AlBN2 (R3m) / PBE / mean atomic volume 8.3 A^3/atom
B2 PdCu (Pm-3m) / r2SCAN / mean atomic volume 13.2 A^3/atom; vs experiment: volume = 13.34 Å³/atom (diffraction)